Simulation summary

With HSE06 hybrid DFT, we obtain for a sheet of Ge2SeTe (-1.5% uniaxial strain along a shortest lattice vector) (remark: doubtful) a conduction band minimum below the vacuum level of 3.33 eV.

Calculations on triclinic Ba2HfBiO6 (P-1) ((010)-plane biaxial strain: -1.6%) with r2SCAN meta-GGA yield a mean density of states in a window of roughly ±0.2 eV centred on E_F of 0.238 states/eV per atom, an energy relative to the unstrained structure of 6.125 meV/atom and a mean in-plane stress σ_∥ (positive = tensile) of -3.838 GPa.

With r2SCAN+rVV10, we obtain for orthorhombic V3Al (Cmcm) a mean density of states in a window of roughly ±0.2 eV centred on E_F of 0.646 states/eV per atom and an energy relative to the P63/mmc phase of -101.9 meV/atom.

Calculations on Mg2Zn4SeTe5 (P3m1) (on the lattice of Cd2Zn4SeTe5) with DFT (PBEsol) yield a calculated E_gap of 0.77 eV.

With HSE06 hybrid DFT, we obtain for monoclinic Ag4Sn (C2/m) a calculated E_gap of 0.00 eV.

Calculations on tetragonal Mn6GaGe (P4/mmm) ((100)-plane biaxial strain: -2%) with PBEsol+DMFT yield a calculated E_gap of 0.00 eV.

Calculations on cubic Ba3SiO (Pm-3m) with r2SCAN meta-GGA yield a calculated E_gap of 0.00 eV. When Ba3SiO (orthorhombic inverse perovskite, Pnma) is measured, the band gap is 0.62 eV (ceramic, 300 K, diffuse reflectance).

With PET-OMat-S (machine-learned potential), we obtain for Ba4Se3 (R-3m) a volume of 42.4 A^3/atom.